According to PBEsol, a lanthanum dopant on a magnesium site (site 2 of 3) in monoclinic ordered Mg₀.₅Zn₀.₅O (#8) (substitution level 1/6) has a lattice constant a of 17.10 angstrom, a lattice parameter b of 3.348 angstrom, a lattice parameter c of 5.302 angstrom, an average nearest-neighbor distance at the 4-coordinate dopant site of 2.253 angstrom and a volume change per atom of 6.632 %.

At the PBEsol level, a lead dopant on an indium site in rhombohedral AlGa₂InO₆ (#146) (substitution level 1/4) shows a lattice constant a of 5.118 angstrom, a lattice parameter c of 13.48 angstrom, an average nearest-neighbor distance at the 6-coordinate dopant site of 2.318 angstrom and a volume change per atom of 1.206 %.

According to PBEsol, a vanadium dopant on a niobium site in tetragonal C₃NbSi₂ (#119) (substitution level 1/5) has a lattice constant a of 3.149 angstrom, a lattice parameter c of 13.81 angstrom, an average nearest-neighbor distance at the 4-coordinate dopant site of 1.982 angstrom and a volume change per atom of -1.438 %.

According to PBEsol, orthorhombic B₄V₃ (#71) has a lattice constant a of 2.965 angstrom, a lattice parameter b of 3.015 angstrom, a lattice parameter c of 13.14 angstrom, a density of 5.541 g cm⁻³, an average nearest-neighbour interatomic distance of 1.949 angstrom and a smallest interatomic separation of 1.725 angstrom. When it is measured, a = 2.982, b = 3.06, c = 13.225 Å (295 K, diffraction, on the paper's own axes) and the density is 5.43 g/cm³ (orthorhombic, theoretical density).

According to r²SCAN, orthorhombic ordered AlAs₀.₂₅Sb₀.₇₅ (#25) has a lattice constant a of 4.282 angstrom, a lattice parameter b of 8.578 angstrom, a lattice parameter c of 6.046 angstrom, a density of 4.099 g cm⁻³, an average nearest-neighbour interatomic distance of 2.576 angstrom and an average nearest-neighbor distance around As (CN = 4) of 2.508 angstrom.

According to LDA, a gallium dopant on a tin site (next to 1 Ge and 3 Sn) in monoclinic ordered Ge₀.₂₅Sn₀.₇₅ (#10) (dopant: Ga, 8.33%) has a lattice constant a of 7.589 angstrom, a lattice parameter b of 4.378 angstrom, a lattice parameter c of 7.650 angstrom, an average nearest-neighbor distance at the 4-coordinate dopant site of 2.572 angstrom and a volume change per atom of -3.106 %.

According to PBEsol, HfTaMoSi6 (P2) has a lattice constant a of 4.746 angstrom, a lattice parameter b of 6.573 angstrom and a lattice parameter c of 4.772 angstrom.

According to PBE, a gold dopant on a platinum site in trigonal platinum dibismuthide (#157) (substitution level 1/9) has a lattice constant a of 6.684 angstrom, a lattice parameter c of 6.313 angstrom, an average nearest-neighbor distance at the 8-coordinate dopant site of 2.957 angstrom and a volume change per atom of 0.312 %.

At the r²SCAN level, cubic lithium iodide (#225) shows a lattice constant a of 5.996 angstrom, a density of 4.124 g cm⁻³, an average nearest-neighbour interatomic distance of 2.998 angstrom and an average nearest-neighbor distance around Li (CN = 6) of 2.998 angstrom. In the lab, it shows a = 6 Å (rock salt, X-ray diffraction) and a density of 4.06 g/cm³ (298 K).

At the LDA level, MnNi2Ge2 (Cmcm) (remark: doubtful: a label or description may not fit the structure that was computed) shows a lattice constant a of 3.961 angstrom, a lattice parameter b of 6.670 angstrom, a lattice parameter c of 9.616 angstrom, a density of 8.304 g cm⁻³, an average nearest-neighbour interatomic distance of 2.309 angstrom and a smallest interatomic separation of 2.250 angstrom.

At the PBEsol level, a platinum dopant on a silver site in tetragonal argentous oxide (#134) (-0.8% biaxial strain in the (001) plane, 1/16 doping) shows a lattice constant a of 4.685 angstrom, a lattice parameter c of 4.718 angstrom, an average nearest-neighbor distance at the 2-coordinate dopant site of 1.961 angstrom and a volume change per atom of -2.782 %.

According to PBEsol, tetragonal FeGa₂Te₄ (#111) (remark: not the ground state) has a lattice constant a of 5.853 angstrom and a lattice parameter c of 5.956 angstrom.

According to r²SCAN, B substituting for C (site 2 of 4) in ZrTa2C3 (P-3m1) (1 in 18) has a lattice constant a of 3.219 angstrom, a lattice parameter c of 15.77 angstrom, an average nearest-neighbor distance at the 6-coordinate dopant site of 2.313 angstrom and a volume change per atom of 0.521 %.

According to PBE, a zinc dopant on a copper site in orthorhombic CuIInP (#24) (dopant: Zn, 12.5%) has a lattice constant a of 5.873 angstrom, a lattice parameter b of 6.129 angstrom, a lattice parameter c of 12.64 angstrom, an average nearest-neighbor distance at the 2-coordinate dopant site of 2.346 angstrom and a volume change per atom of 1.145 %.

According to r²SCAN, hexagonal As₂Hf₃S₃ (#189) has a lattice constant a of 7.155 angstrom and a lattice parameter c of 3.696 angstrom.

At the PBE+D3(BJ) level, In3GaSe3Te (P3m1) shows a lattice constant a of 4.047 angstrom, a lattice parameter c of 16.58 angstrom, a density of 5.497 g cm⁻³, an average nearest-neighbour interatomic distance of 2.650 angstrom and an average nearest-neighbor distance around Te (CN = 3) of 2.799 angstrom.